{"formula": "monoclinic Nb1 O8 Ti3", "sg": "#12", "xc": "revPBE", "maximum spin magnetic moment on a single atom [Bohr magnetons]": 0.004}
{"formula": "B27 TiSi", "case": "uniaxial strain ε = +0.8% along [010]", "xc": "LAK", "electronic DOS in a window of about ±0.2 eV centered on the Fermi energy [states/eV per atom]": 0.259}
{"formula": "trigonal Cd2 Mg1 S3", "sg": "#156", "xc": "PBEsol", "hole effective mass mh* harmonically averaged over directions [m₀]": 0.391}
{"formula": "tetragonal Ca2 Hf1 O6 Zr1", "sg": "#123", "xc": "PBE", "remark": "doubtful", "hole effective mass mh* harmonically averaged over directions [m₀]": 1.299}
{"formula": "WSeTe", "case": "sheet, on the lattice of ZrSeTe", "xc": "r2SCAN", "remark": "doubtful", "WF [eV]": 5.22}
{"formula": "corundum V2O3", "sg": "#167", "xc": "r²SCAN+rVV10", "remark": "doubtful", "electronic DOS in a window of about ±0.2 eV centered on the Fermi energy [states/eV per atom]": 0.608, "spin polarization P close to the Fermi level [%]": 85.11}
{"formula": "trigonal Se1 Sn1 Te3 W1", "sg": "#156", "xc": "PBE+D3(BJ)", "electronic DOS in a window of about ±0.2 eV centered on the Fermi energy [states/eV per atom]": 0.360}
{"formula": "Sc3TaO7", "sg": "C2221", "xc": "PBEsol", "electron band mass [m₀]": 1.58}
{"formula": "thortveitite-type Mn2P2O7", "case": "-0.5% (100) biaxial strain", "xc": "r2SCAN", "maximum spin magnetic moment on a single atom [Bohr magnetons]": 4.567}
{"formula": "CdCuAl4O8", "sg": "F-43m", "xc": "PBEsol", "atomic volume [Å3/atom]": 10.0}
{"formula": "orthorhombic Hf1 Nb3 Si4", "sg": "#47", "case": "under 4 GPa pressure", "xc": "PBE", "electronic DOS in a window of about ±0.2 eV centered on the Fermi energy [states/eV per atom]": 0.475}
{"formula": "Ca3SiTe", "sg": "P-6m2", "xc": "r2SCAN", "formation energy from the elements [eV/atom]": -0.91}
{"formula": "TaVN2", "sg": "Imm2", "xc": "PET-OMAD-S (machine-learned potential)", "lowest optical phonon frequency at Γ (imaginary shown as negative) [cm⁻¹]": 265.5}
{"formula": "Mo2W2Se7Te", "sg": "P3m1", "xc": "PBE+D3(BJ)", "hole effective mass mh* harmonically averaged over directions [m₀]": 1.234}
{"formula": "rhombohedral N4 Nb3 Ta1", "sg": "#166", "xc": "PBEsol", "formation energy from the elements [eV/atom]": -1.14}
{"formula": "alpha-Bi2SeO5", "xc": "rev-vdW-DF2", "hole effective mass mh* harmonically averaged over directions [m₀]": 1.646}
{"formula": "orthorhombic Co2 Pd1 Pt1", "sg": "#65", "xc": "PBE", "d_max from Pt to its first coordination shell [Å]": 2.683}
{"formula": "orthorhombic As1 P1 Sn1 Zn1", "sg": "#24", "case": "uniaxial strain ε = -0.75% along [001]", "xc": "PBEsol", "atomic volume [Å3/atom]": 23.5}
{"formula": "WMoO6", "sg": "P4cc", "xc": "PBEsol", "remark": "doubtful", "electron band mass [m₀]": 0.24}
{"formula": "Al6P4AsSb", "sg": "Cm", "xc": "GFN1-xTB (tight binding)", "Debye temperature derived from elastic moduli [K]": 387.5}
{"formula": "ceria (CeO2)", "sg": "Fm-3m", "case": "-1% uniaxial strain along [110]", "xc": "PET-OMat-S (machine-learned potential)", "atomic volume [Å3/atom]": 13.5, "measured": "unstrained CeO2 (Fm-3m): volume 13.18 Å³/atom (298 K, diffraction)"}
{"formula": "hexagonal Al1 B2 N3", "sg": "#194", "case": "under 3 GPa pressure", "xc": "SevenNet-l3i5+D3(BJ) (machine-learned potential)", "lowest optical phonon frequency at Γ (imaginary shown as negative) [cm⁻¹]": -441.6}
{"formula": "orthorhombic Al1 Cu2 Ga1 O4", "sg": "#58", "xc": "TASK", "electron band mass [m₀]": 0.61}
{"formula": "tetragonal Ge2 Si1 Sn1", "sg": "#115", "xc": "optB88-vdW", "atomic volume [Å3/atom]": 26.3}
{"formula": "tetragonal Bi1 In6 Sb5", "sg": "#115", "xc": "optB88-vdW", "atomic volume [Å3/atom]": 37.6}
{"formula": "orthorhombic SiS2", "sg": "Ibam", "case": "+2.4% biaxial strain in the (001) plane", "xc": "PBE+D3(BJ)", "atomic volume [Å3/atom]": 25.0, "measured": "unstrained SiS2 (Ibam): volume 24.65 Å³/atom (diffraction)"}
{"formula": "PtGe", "sg": "F-43m", "xc": "PET-OMAD-S (machine-learned potential)", "atomic volume [Å3/atom]": 21.3, "measured": "PtGe (Pnma): volume 16.08 Å³/atom (diffraction)"}
{"formula": "tetragonal Cl6 K2 Pb1 Sn1", "sg": "#123", "xc": "PET-OMat-S (machine-learned potential)", "remark": "without LO-TO splitting", "highest optical phonon frequency at Γ [cm⁻¹]": 237}
{"formula": "Cu3Au-type NbIr3", "case": "under 7.5 GPa pressure", "xc": "PBEsol", "atomic volume [Å3/atom]": 14.3, "measured": "NbIr3 (Pm-3m) at ambient pressure: volume 14.72 Å³/atom (diffraction)"}
{"formula": "WMoS2Se2", "sg": "Cm", "case": "-0.75% biaxial strain in the (100) plane", "xc": "PBE+D3(BJ)", "atomic volume [Å3/atom]": 18.4}
{"formula": "KTlCl2", "sg": "P-3m1", "xc": "PBE", "formation energy from the elements [eV/atom]": -1.50}
{"formula": "orthorhombic Ge1 Ni1", "sg": "#62", "case": "with the lattice vectors of PdGe", "xc": "PBEsol", "electronic DOS in a window of about ±0.2 eV centered on the Fermi energy [states/eV per atom]": 0.385}